Computed values

Within DFT-PBEsol, Y2S3 in Fddd, orthorhombic (on the lattice of Sc2S3) (remark: without LO-TO splitting) is found to have a highest phonon wavenumber at q = 0 (without LO–TO splitting) of 403 cm^-1.
wurtzite BN (+0.75% shear strain between [11-20] and [1-100]) was studied in DFT (r2SCAN) (remark: without LO-TO splitting), where its highest phonon wavenumber at q = 0 (without LO–TO splitting) equals 1145 cm^-1. Experimentally, unstrained BN (hexagonal layered (h-BN), P63/mmc) has a highest zone-centre phonon of 1365 cm⁻¹ (powder, Raman spectroscopy).
VRu2Zn in P4/mmm, tetragonal (-1% uniaxial strain along [110]) was studied in DFT-PBEsol (remark: doubtful: differences from other cells or methods may come from unequal k-meshes, smearings or other settings; without LO-TO splitting), where its highest phonon wavenumber at q = 0 (without LO–TO splitting) equals 257 cm^-1.
A15 V3Sb was studied in MACE-MPA-0 (machine-learned potential) (remark: without LO-TO splitting), where its highest phonon wavenumber at q = 0 (without LO–TO splitting) equals 162 cm^-1.
Within SevenNet-l3i5 (machine-learned potential), PbRu2O6 in P-31m, trigonal (on the lattice of PbMn2O6) (remark: without LO-TO splitting) is found to have a highest phonon wavenumber at q = 0 (without LO–TO splitting) of 561 cm^-1.
HgCN2 in P2_1/c, monoclinic (+1.2% uniaxial strain along [001]) was studied in r2SCAN+rVV10 (remark: without LO-TO splitting), where its highest phonon wavenumber at q = 0 (without LO–TO splitting) equals 2102 cm^-1.
Within DFT-PBEsol, CrB-type YSi in Cmcm, orthorhombic (remark: without LO-TO splitting) is found to have a highest phonon wavenumber at q = 0 (without LO–TO splitting) of 350 cm^-1.
InGa3P2As2 in P3m1, trigonal was studied in DFT (r2SCAN) (remark: without LO-TO splitting), where its highest phonon wavenumber at q = 0 (without LO–TO splitting) equals 370 cm^-1.
RbScTe2 in P6_3/mmc, hexagonal was studied in PET-MAD-S 1.6 (machine-learned potential) (remark: without LO-TO splitting), where its highest phonon wavenumber at q = 0 (without LO–TO splitting) equals 256 cm^-1.
Within MACE-MPA-0 (machine-learned potential), Co2PtAl3 in P4/mmm, tetragonal (remark: doubtful: it relaxed to a cell whose proportions differ from the given one's by over 8%; without LO-TO splitting) is found to have a highest phonon wavenumber at q = 0 (without LO–TO splitting) of 348 cm^-1.
Within PET-OMAD-S (machine-learned potential), ScIr3 in Pm-3m, cubic (on the lattice of TiIr3) (remark: without LO-TO splitting) is found to have a highest phonon wavenumber at q = 0 (without LO–TO splitting) of 300 cm^-1.
Ba2LuSbO6 in R-3m, rhombohedral (on the lattice of Ba2LuBiO6) was studied in DFT (r2SCAN) (remark: without LO-TO splitting), where its highest phonon wavenumber at q = 0 (without LO–TO splitting) equals 693 cm^-1.